C8H6F3NO (P-1): theory against experiment

Volume: calculated: PET-OMat-S+D3(BJ) (machine-learned potential) 9.98 Å³/atom; r2SCAN+rVV10 9.47 Å³/atom; r2SCAN+D3(BJ)-ATM 9.794 Å³/atom; HSE06+D3(BJ) 10.22 Å³/atom | lab: 10.30 Å³/atom (150 K, diffraction)